Calculations on InB<sub>5</sub>As<sub>6</sub> (Amm2, orthorhombic) (at 6 GPa) with GFN1-xTB (tight binding) (remark: doubtful: it relaxed to a cell whose proportions differ from the given one's by over 8%) yield a volume per atom of 15.2 A^3/atom.
With LDA (VWN), we obtain for Ni<sub>2</sub>MnSn (Fm-3m, cubic) (on the lattice of Ni2MnGa) a net spin moment of 0.91 μB per atom. Measurements on unstrained Ni2MnSn (Fm-3m) find a saturation moment per atom of 0.97 μB (low-temperature magnetization).
With revPBE+D3(BJ), we obtain for Cd3In2GeO8 (Cm) (+2.25% biaxial strain in the (001) plane) a computed electronic band gap of 0.24 eV.
With DFT-r2SCAN, we obtain for BaCuAs (P6<sub>3</sub>/mmc, hexagonal) (at 1 GPa) a volume per atom of 24.7 A^3/atom.
Calculations on CoPt<sub>2</sub>Ni (Pmmm, orthorhombic) with optB88-vdW yield a net spin moment of 0.80 μB per atom.
Calculations on AgInCr<sub>2</sub>O<sub>8</sub> (I-4, tetragonal) (+1.6% biaxial strain in the (001) plane) with DFT-PBE (remark: doubtful) yield an out-of-plane strain normal to (001) of -2.287 %.
Calculations on Si<sub>3</sub>Ge<sub>2</sub>Sn (P3m1, trigonal) with PET-MAD-S 1.6 (machine-learned potential) yield a volume per atom of 23.3 A^3/atom.
Calculations on Mn<sub>2</sub>PtNi<sub>5</sub> (Pmmm, orthorhombic) (+2% uniaxial strain along [100]) with DFT-PBEsol yield an electronic DOS in a window of about ±0.2 eV centered on the Fermi energy of 1.069 states/eV per atom, a near-E<sub>F</sub> spin polarization of 12.30 %, a maximum atom-resolved spin moment of 3.123 μB, a strain energy per atom of 2.383 meV/atom and a σ (uniaxial, tension positive) of 3.654 GPa.
With DFT-PBEsol, we obtain for ordered Cd<sub>0.5</sub>Zn<sub>0.5</sub>Se (P6<sub>3</sub>mc, hexagonal) (on the lattice of HgZnSe2) a mean nearest-neighbour (NN) spacing of 2.505 Å and an average Cd-site bond length (4 nearest neighbors) of 2.616 Å.
With PBEsol+SOC, we obtain for LiRh (P-6m2, hexagonal) (-3% biaxial strain in the (0001) plane) an electronic DOS in a window of about ±0.2 eV centered on the Fermi energy of 0.678 states/eV per atom and a Fermi velocity averaged over the Fermi surface of 4.597 10⁵ m/s.
With HSE06@PBE, we obtain for B<sub>3</sub>As<sub>2</sub>Sb (Imm2, orthorhombic) a computed electronic band gap of 1.43 eV.
Calculations on ZrNbN<sub>2</sub> (P4/mmm, tetragonal) (+3.6% biaxial strain in the (001) plane) with DFT-PBE yield a volume per atom of 12.1 A^3/atom.
With MS2, we obtain for Sc<sub>2</sub>BiAlO<sub>6</sub> (R3, rhombohedral) a computed lowest direct band-gap energy E<sub>dir</sub> of 2.661 eV.
Calculations on Ba<sub>2</sub>FeVO<sub>6</sub> (Pmm2, orthorhombic) (-4.5% biaxial strain in the (100) plane) with DFT-PBEsol yield a first-shell V bond distance (max.) of 1.988 Å and an out-of-plane strain normal to (100) of 3.380 %.
Calculations on TiWRu2 (Pmma) with DFT-PBE yield a ρ<sub>calc</sub> of 12.18 g/cc, a mean nearest-neighbour (NN) spacing of 2.608 Å, a unit cell dimension a of 4.382 Å, a lattice constant b of 2.998 Å, a lattice parameter c of 9.005 Å and an average W-site bond length (14 nearest neighbors) of 2.889 Å.
Calculations on zincblende GaN (F-43m, cubic) with PET-OMat-S+D3(BJ) (machine-learned potential) yield a volume per atom of 11.5 A^3/atom. Experiment gives GaN (P63mc) a volume of 11.52 Å³/atom (diffraction).
Calculations on Na<sub>2</sub>TaNbO<sub>6</sub> (P4/mmm, tetragonal) (+3.38% shear strain between [001] and [100]) with PET-OMAD-S (machine-learned potential) yield a strain energy per atom of 3.156 meV/atom and a σ<sub>shear</sub> of 2.438 GPa.
With DFT-PBE, we obtain for Sn6Ge5Si (Cm) an electronic DOS in a window of about ±0.4 eV centered on the Fermi energy of 0.100 states/eV per atom.
With DFT-PBE, we obtain for a 2D sheet of Sb<sub>2</sub>S<sub>3</sub> a CBM depth below vacuum of 5.19 eV.
With PET-OMAD-S (machine-learned potential), we obtain for Al<sub>2</sub>GaP<sub>2</sub>As (P3m1, trigonal) (+1.5% biaxial strain in the (10-10) plane) a strain energy per atom of 4.291 meV/atom and an average in-plane stress (σ<sub>xx</sub> + σ<sub>yy</sub>)/2 (tensile > 0) of 2.155 GPa.
Calculations on Co2OS (P-4m2) (spins alternating (110) planes) with PBE+D2 yield a net spin moment of 0.00 μB per atom.
Calculations on In<sub>3</sub>AsSb<sub>2</sub> (I-4m2, tetragonal) (+1.5% biaxial strain in the (100) plane) with MACE-MPA-0 (machine-learned potential) yield a volume per atom of 34.6 A^3/atom.
Calculations on In2PSb (P3m1) (P3m1 order with 25% unlike pairs) with DFT-PBE yield a computed electronic band gap of 0.00 eV.
With rSCAN, we obtain for LiCo<sub>6</sub>Bi<sub>4</sub> (P-6m2, hexagonal) a net spin moment of 0.77 μB per atom.
With CHGNet 0.3.0 (machine-learned potential), we obtain for SnF<sub>2</sub> (P4<sub>1</sub>2<sub>1</sub>2, tetragonal) (-1% biaxial strain in the (110) plane) a volume per atom of 18.4 A^3/atom. Measurements on unstrained SnF2 (P212121) find a volume of 18.11 Å³/atom (diffraction).
With rev-vdW-DF2, we obtain for WMo<sub>2</sub> (Fmmm, orthorhombic) (+2% biaxial strain in the (100) plane, other dimensions held) an electronic DOS in a window of about ±0.2 eV centered on the Fermi energy of 0.568 states/eV per atom, a Fermi velocity averaged over the Fermi surface of 7.387 10⁵ m/s, a strain energy per atom of 25.17 meV/atom and an average in-plane stress (σ<sub>xx</sub> + σ<sub>yy</sub>)/2 (tensile > 0) of 12.20 GPa.
Calculations on a 2D sheet of ordered Mo<sub>0.25</sub>W<sub>0.75</sub>O<sub>2</sub> with DFT-PBEsol yield an ionisation energy of 6.42 eV.
Calculations on rocksalt InN (Fm-3m, cubic) (started as rocksalt) with PBE+rVV10L yield an electronic DOS in a window of about ±0.4 eV centered on the Fermi energy of 0.037 states/eV per atom.
Calculations on Gd<sub>2</sub>Ru<sub>12</sub>As<sub>7</sub> (P-3, trigonal) with PBE+U yield a net spin moment of 0.67 μB per atom.
Calculations on LaRu<sub>2</sub>Si<sub>2</sub> (I4/mmm, tetragonal) with DFT (LDA) yield a volume per atom of 17.1 A^3/atom.
With MS2, we obtain for Tl<sub>2</sub>CdSnTe<sub>4</sub> (I-42m, tetragonal) (-0.75% uniaxial strain along [110]) a harmonic average of the effective mass of holes over crystal directions of 0.427 m_0.
Calculations on Mo<sub>3</sub>RuPt<sub>2</sub>Si<sub>3</sub> (P3m1, trigonal) with DFT-PBEsol yield an electronic DOS in a window of about ±0.2 eV centered on the Fermi energy of 0.400 states/eV per atom.